## TiReTc [P-3m1], wavelength: 633, thickness: 10
PBEsol, for the best-conducting or the mean polarisation results
remark: above a zero of ε1 at 0.65 eV that is too damped to count
energy ħω_pl of the lowest plasma resonance (highest-conductivity or mean polarisation): 10.55 eV

## K2S2O8 [P-1]
HSE06 results
magnetic moment per atom: 0.00 μB/atom

## KNb2O5 [I-4m2], wavelength: 633, thickness: 10
PBEsol, for the best-conducting or the mean polarisation results
energy ħω_pl of the lowest plasma resonance (highest-conductivity or mean polarisation): 1.61 eV

## demicheleite-(Br) (BiSBr) [Pnma]
r2SCAN+D4 results
calculated E_gap: 2.32 eV
measured: band gap 1.88 eV (SbSI type)

## MoO3 [Cm]
HSE06 results
calculated direct gap E_g^dir: 3.84 eV
measured: MoO3 (orthorhombic alpha-MoO3, Pnma): smallest direct gap 3.2 eV (nanostructure, diffuse reflectance spectroscopy)

## KSrBiZrO6 [F-43m]
a calculation of effective masses (r2SCAN on HSE06's structure, without spin-orbit coupling) results
lowest hole effective mass in any crystal direction: 2.05 m_e
m_h* along the heaviest direction: 2.05 m_e
VB1–VB2 splitting at the VBM: 0.00 eV
minimum energy separation to the next conduction band for states near the CBM: 3.32 eV
closest approach in energy of the top valence band to the next lower band around the VBM: 0.00 eV
energy of the lowest opposite-spin conduction state above the conduction band minimum: 0.00 eV

## Ba2AsBr [R-3m]
r2SCAN+rVV10 results
calculated density: 4.69 g/cm3
energy above the lowest-energy combination of other phases: -45 meV per atom
cohesive energy of the solid: 4.14 eV/atom

## LiTiIr2 [I4/mmm]
r2SCAN results
magnetic moment per atom: 0.00 μB/atom

## Cs2In2(Te4O10)(TeO3)2 [P-1]
HSE06, of the electrons alone, at long wavelengths results
birefringence δ: 0.190
optical refractive index: 1.807

## SbTe [P-3m1]
rev-vdW-DF2 results
magnetic moment per atom: 0.00 μB/atom

## CsTi2Bi2H [P4/mmm]
r2SCAN+rVV10 results
calculated E_gap: 0.00 eV

## Na2O2 [P-62m]
r2SCAN results
V/N: 12.1 Å³/atom
measured: volume 12.48 Å³/atom (diffraction)

## P2TeO7 [P21/c]
HSE06 results
calculated E_gap: 5.87 eV

## Li2MgSi [Fm-3m]
r2SCAN results
room-temperature resistivity: 23.9 micro-ohm cm

## full-Heusler LuNi2Sn
r2SCAN results
r2SCAN resistivity of a square wire of width 8 nm at 300 K: 58.6 micro-ohm cm

## TaNi2TeSe [Pnma]
r2SCAN+rVV10 results
maximum directional plasma frequency ω_p,max: 3.46 eV
in-plane averaged ω_p: 3.42 eV